formula & space group & case & method & remark & result & measured \\
\hline
monoclinic ordered Sc0.5In0.5N & Pm, No. 6 & neutral N_{i} center, 24 atoms per supercell, pure elements as reference & LDA & doubtful: it includes the strain energy of another functional's geometry & E_form 2.1 eV & - \\
monoclinic ordered Sb2S1.5Se1.5 & Pm, No. 6 & - & LDA & - & direction-averaged hole mass mh (harmonic mean) 0.541 m₀ & - \\
In2GaTe2Se & P3m1 & - & PBEsol & - & average DOS within approximately ±0.4 eV of the Fermi level 0.404 states/eV per atom & - \\
CsCl-type MgLa & - & - & r²SCAN & - & average DOS within approximately ±0.2 eV of the Fermi level 1.018 states/eV per atom; mean magnitude of the group velocity on the Fermi surface 3.597 10⁵ m/s & - \\
NbAs & I41md & (100) surface, 5.2 Å film & PBE & - & mean nearest-neighbor separation 2.581 Å; slab thickness between the outermost nuclei 3.728 Å; shortest interatomic contact 2.467 Å & - \\
orthorhombic ordered InP0.25Sb0.75 & Pmm2, No. 25 & neutral V_{Sb} center (site 2 of 2), periodic cell with 32 atoms & HSE06 & - & total magnetic moment per cell 1 Bohr magnetons; largest local spin magnetic moment μ_spin 0.042 Bohr magnetons & - \\
trigonal ordered In0.5Ga0.25Al0.25N & P3m1, No. 156 & - & SevenNet-0 (machine-learned potential) & - & mean atomic volume 14 Å³ per atom & - \\
orthorhombic ordered W0.5Mo0.5O3 & Pmc21, No. 26 & - & rev-vdW-DF2 & - & lattice parameter a 3.740 Å; cell length b 3.842 Å; length of lattice vector c 14.18 Å; crystallographic density Dx 6.128 g/cm^3; mean nearest-neighbor separation 1.788 Å; average interlayer spacing 7.088 Å & - \\
trigonal Al5GaN6 & P31m, No. 157 & (10-10) surface plane, film thickness 4.7 Å & LDA & - & ionization potential (IP) 5.6 eV & - \\
NbGa3 & I4/mmm & (100) surface, 9.4 Å film & PBEsol & - & average DOS within approximately ±0.2 eV of the Fermi level 0.470 states/eV per atom & - \\
rhombohedral TiSn3O8 & R-3, No. 148 & - & LAK & doubtful: it includes the strain energy of another functional's geometry & formation energy per atom -2.2 eV/atom & - \\
B11 TiCu & - & - & PBEsol & doubtful: it includes the strain energy of another functional's geometry & formation energy per atom -0.1 eV/atom & formation enthalpy = -22.2 kJ/mol (powder, calorimetry) \\
B31 rhodium germanide & - & (0 0 1) surface plane, film thickness 13.0 Å & LDA & - & average DOS within approximately ±0.2 eV of the Fermi level 0.455 states/eV per atom & - \\
tetragonal Si2GeC & P-4m2, No. 115 & - & RPBE & doubtful: it includes the strain energy of another functional's geometry & excess enthalpy over a mechanical mixture of F-43m SiC and F-43m SiGe 432.1 meV/atom & - \\
Cs4Te5Se & Cm & - & PBE & - & formation energy per atom -0.8 eV/atom & - \\
LiBeAs & P4/nmm & (001) surface, 6.1 Å film & LDA & - & ionization potential (IP) 3.5 eV & - \\
9R metallic lithium & - & neutral V_{Li} center (site 2 of 2), periodic cell with 48 atoms & WC & - & average DOS within approximately ±0.4 eV of the Fermi level 0.470 states/eV per atom & - \\
MnP-type molybdenum monoarsenide & Pnma, No. 62 & - & WC & - & theoretical bandgap 0.0 eV & - \\
tetragonal LaRhGe3 & I4mm, No. 107 & (1 0 0) surface plane, film thickness 4.4 Å & LDA & doubtful: it includes the strain energy of another functional's geometry & surface energy σ 1.3 J/m^2 & - \\
orthorhombic ordered Sc0.5Al0.5N & Pna21, No. 33 & neutral V_{Al} center, periodic cell with 32 atoms & r²SCAN+rVV10 & - & total magnetic moment per cell 3 Bohr magnetons; largest local spin magnetic moment μ_spin 0.511 Bohr magnetons & - \\
trigonal Ti3NbAl2C2 & P3m1, No. 156 & (11-20) surface plane, film thickness 4.6 Å & r²SCAN & - & workfunction 3.8 eV & - \\
monoclinic Ge4InBiSb2Te10 & Pm, No. 6 & - & AM05 & doubtful: the gap is so narrow that the bands may be crossed or inverted & theoretical bandgap 0.1 eV & - \\
rhombohedral Lu4Pt2CoNiSb4 & R3m, No. 160 & - & PBEsol & - & mean atomic volume 21 Å³ per atom & - \\
trigonal Hf3S3Te2Se & P31m, No. 157 & - & PBE+D3(BJ) & - & formation energy per atom -1.3 eV/atom & - \\
hexagonal cadmium telluride & - & (11-20) surface plane, film thickness 7.0 Å & HSE06@PBE & - & electron affinity χ 3.5 eV & CdTe (cubic, F-43m): electron affinity = 4.28 eV \\
tetragonal Ni2MnFe & P4/mmm, No. 123 & (1 1 0) surface plane, film thickness 5.6 Å & PBE & - & largest local spin magnetic moment μ_spin 3.867 Bohr magnetons & - \\
orthorhombic germanium monosulfide & Pnma, No. 62 & - & SevenNet-0 (machine-learned potential) & doubtful: it includes the strain energy of another functional's geometry & formation energy per atom -0.3 eV/atom & formation enthalpy = -69 kJ/mol (orthorhombic) \\
rhombohedral silver bismuth selenide & R-3m, No. 166 & Sb_{Se} center, 7.14% Sb substitution & PBEsol & - & lattice parameter a 4.146 Å; length of lattice vector c 19.27 Å; mean distance between the dopant and its 6 nearest neighbours 2.932 Å; relative change in volume per atom 0.593 % & - \\
ScGaN2 & P3m1 & (11-20) surface, 6.8 Å film & SCAN & - & ionization potential (IP) 4.6 eV & - \\
orthorhombic Cd3S2Se & Imm2, No. 44 & neutral S_{Se} center, periodic cell with 30 atoms & r²SCAN & - & average outward breathing displacement of the defect's nearest neighbours -0.086 Å; maximum host-atom displacement 0.086 Å & - \\
4H-ZnS & P63mc & (10-10) surface, 10.0 Å film & r²SCAN & - & electron affinity χ 3.7 eV & ZnS (cubic, F-43m): electron affinity = 3.9 eV (298 K) \\
rhombohedral Hf4C3N & R-3m, No. 166 & neutral N_{C} center (site 2 of 2), 32 atoms per supercell, pure elements as reference & PBE & - & E_form -1.8 eV & - \\